Calculations on GaAlSe3 (space group R32) with HSE06 hybrid DFT yield a computed Eg of 0.9 eV.

Calculations on Mg5ZnO6 (space group P-6m2) with LAK yield a computed Eg of 3.5 eV.

With HSE06 hybrid DFT, we obtain for Rb4SSe (space group P4/mmm) a computed Eg of 2.8 eV.

With HSE06 hybrid DFT, we obtain for Na2FrAsSe4 (space group I-42m) (in the FrNa2AsS4 lattice) a computed Eg of 2.2 eV.

With r²SCAN+D3(BJ), we obtain for GaBa (space group R-3m) (-1.5% uniaxial deformation along [11-20]) a computed Eg of 0.0 eV.

Calculations on LaTi2Zn4 (space group I4/mmm) with HISS yield a computed Eg of 0.0 eV.

Calculations on MoGeSi (space group I4mm) with HISS yield a computed Eg of 0.0 eV.

Calculations on MgZr3Au2NiAl2 (space group Amm2) with DFT-LDA yield a computed Eg of 0.0 eV.

Experimentally, unstrained MgGeO3 (Pbca) has an optical gap of 5.68 eV (polycrystal, 295 K, diffuse reflectance). Calculations on ilmenite-type MgGeO3 (space group R-3) (-2% uniaxial strain along [0001]) with r²SCAN0 yield a computed Eg of 7.2 eV.

When CaTe (Fm-3m) at ambient pressure is measured, the optical gap is 4.1 eV. Calculations on zinc-blende CaTe (under an applied pressure of 1.5 GPa) with GW (G₀W₀@HSE06) yield a computed Eg of 4.8 eV.

With revTPSS, we obtain for Ag2SrTe2 (space group I4/mmm) a computed Eg of 0.6 eV.

Calculations on NbHfB2 (space group Amm2) with DFT (PBEsol) yield a computed Eg of 0.0 eV.

With HSE06 hybrid DFT, we obtain for GaZnZr2 (space group P4/mmm) (in the Zr2ZnAl lattice) a computed Eg of 0.0 eV.

With r²SCAN0, we obtain for MgCd5SSe5 (space group R3) a computed Eg of 3.0 eV.

With optB88-vdW, we obtain for In4AsSb3 (space group Pmm2) a computed Eg of 0.0 eV.

Calculations on AgRh2Ru (space group P3m1) with MS2 yield a computed Eg of 0.0 eV.

Experimentally, ZnGeP2 (I-42d) has a band gap of 2.0 eV (single crystal, absorption edge and electroreflectance). With DFT (PBEsol), we obtain for chalcopyrite ZnGeP2 (space group I-42d) a computed Eg of 1.1 eV.

With r2SCAN meta-GGA, we obtain for MnGaGe (space group P4/nmm) (-3.6% biaxial strain in the (100) plane) a computed Eg of 0.0 eV.

With TASK, we obtain for pyrochlore Ti2Lu2O7 (under an applied pressure of 6 GPa) a computed Eg of 3.6 eV.

With SCAN+rVV10, we obtain for Ga3AlPAs3 (space group Amm2) a computed Eg of 1.2 eV.

Calculations on MoTiSi2 (space group Pmn21) with HSE06 hybrid DFT yield a computed Eg of 0.0 eV.

With M06-SX, we obtain for ZnCd3S2Se2 (space group Cm) a computed Eg of 2.0 eV.

Experimentally, PbSr2O4 (Pbam) has an optical gap of 1.75 eV (roughly, at room temperature, by diffuse reflectance, on a powder). With MVS, we obtain for PbSr2O4 (space group I4/mmm) a computed Eg of 2.5 eV.

Calculations on V2LaSi2C (space group P4/mmm) with DFT (PBEsol) yield a computed Eg of 0.0 eV.